Benchmark for RbCrS2O8 (P-3)

Lattice constant a. Calculations give 4.794 Å with PBEsol, 4.827 Å with HSE06 and 4.796 Å with r2SCAN. Measurements give 4.785 Å (298 K, neutron powder diffraction).

Lattice constant c. Calculations give 8.511 Å with HSE06, 8.354 Å with PBEsol and 8.327 Å with r2SCAN. Experiment gives 8.368 Å (298 K, neutron powder diffraction).

Net moment. Calculations give 0.25 μB/atom with r²SCAN+U, 0.25 μB/atom with mBJ, 0.25 μB/atom with r²SCAN+SOC, 0.25 μB/atom with PBEsol+SOC, 0.25 μB/atom with DD-r²SCANH, 0.25 μB/atom with OFR2, 0.25 μB/atom with vdW-DF2, 0.25 μB/atom with HSE06, 0.25 μB/atom with TASK, 0.25 μB/atom with LDA+U, 0.25 μB/atom with Hartree-Fock, 0.25 μB/atom with PBEsol+U+SOC, 0.25 μB/atom with PBEsol and 0.25 μB/atom with r2SCAN. Measurements give 0.25 μB (saturation moment per atom, powder, 1.8 K, magnetisation against field).